DFT results

Within PBE, Cd4P6ICl (C2) (-1.6% biaxial strain in the (010) plane) is found to have an average volume per atom of 23.6 Å³ per atom.
BiTaTe4 (R-3m) was studied in PBEsol, where its average volume per atom equals 28.7 Å³ per atom.
Within vdW-DF, Ni2InAl3 (Fmm2) is found to have an average volume per atom of 16.4 Å³ per atom.
PTaF8 (Cmmm) was studied in PBE+D3(BJ), where its average volume per atom equals 15.6 Å³ per atom.
Within PBE, ZrTaNb4N6 (P3m1) is found to have an average volume per atom of 11.1 Å³ per atom.
Within LDA, InAu3Se2 (Pmmm) is found to have an average volume per atom of 23.5 Å³ per atom.
Experiment gives NiSi (Pnma) a volume of 12.15 Å³/atom (diffraction). Within r2SCAN, B2 NiSi (Pm-3m) is found to have an average volume per atom of 11.0 Å³ per atom.
Within LDA, Mg6S3Te2Se (P31m) (+1% biaxial strain in the (0001) plane) is found to have an average volume per atom of 25.9 Å³ per atom.
AuAgHg2 (Pmm2) (-1.5% biaxial strain in the (001) plane) was studied in PET-OMAD-S (machine-learned potential), where its average volume per atom equals 18.6 Å³ per atom.
Within PET-OMAD-S+D3(BJ) (machine-learned potential), Li5BiO (F-43m) (at 4 GPa) is found to have an average volume per atom of 14.0 Å³ per atom.
Within PET-OMAD-S (machine-learned potential), CdZnO2 (P3m1) (-2.4% biaxial strain in the (0001) plane) is found to have an average volume per atom of 13.5 Å³ per atom.
In experiments on unstrained MnWO4 (P2/c), the volume is 11.50 Å³/atom (diffraction). Within PBEsol, MnWO4 (P2/c) (+1.5% biaxial strain in the (100) plane) is found to have an average volume per atom of 11.4 Å³ per atom.
YAgOSe (R3m) (at 8 GPa) was studied in PBEsol, where its average volume per atom equals 16.6 Å³ per atom.
Experiment gives MgGeO3 (C2/c) a volume of 10.88 Å³/atom (293 K, diffraction). post-perovskite MgGeO3 was studied in MACE-MPA-0 (machine-learned potential), where its average volume per atom equals 9.4 Å³ per atom.
Within PBEsol, AgPd2AuSn2 (P3m1) is found to have an average volume per atom of 17.6 Å³ per atom.
Within PBE, HfNbTi2O8 (Pm) is found to have an average volume per atom of 11.6 Å³ per atom.